First-principles data

AgHg2AlTe4 (I-42m), (101) surface | r2SCAN+rVV10 (remark: perhaps lowered by a distortion) | surface energy γ: 0.33 J/m²
CsCo4As4 (Cmmm) | DFT-r2SCAN | magnetic moment: 0.00 μB per atom
Na6LiSc14As7S14 (P-3) | G0W0@r2SCAN, with spin-orbit coupling where it matters, at 300 K | m*_DOS (electrons, G0W0): 1.25 mₑ
MoO3 (R-3), temperature: 300 | DFT-r2SCAN | lattice thermal conductivity along the c axis at 300 K (BTE, r2SCAN): 4.26 W/m-K
double perovskite tricalcium tungstate | r2SCANh (remark: without LO-TO splitting) | highest Γ-point phonon frequency: 828 1/cm; vs experimental value: highest zone-centre phonon 811 cm⁻¹ (powder, Raman)
ordered In0.5Al0.5Sb (No. 160), temperature: 600, bands: hse06, carriers: holes, doping: 19 | r2SCAN's bands fitted to HSE06's (with spin-orbit coupling) | input bandgap (HSE06+SOC): 0.91 eV
Ag5Cd4Ga9Te20 (No. 146) | r2SCAN+rVV10 | ΔEf: -0.32 eV atom⁻¹
Li2MgB4 (No. 166) | DFT-r2SCAN | volume: 11.0 Å³/atom
LaZrSbO6 (No. 149) | PBE0 | volume: 14.4 Å³/atom
ScSnTe (No. 129) | DFT-r2SCAN | bulk elastic modulus: 63 GPa
Ga2GeSi5As2 (R-3m) | DFT-PBEsol | rigidity modulus: 51 GPa | E: 126 GPa
HfZnGa2 (P4/mmm), (211) surface | DFT-r2SCAN | work function: 4.11 eV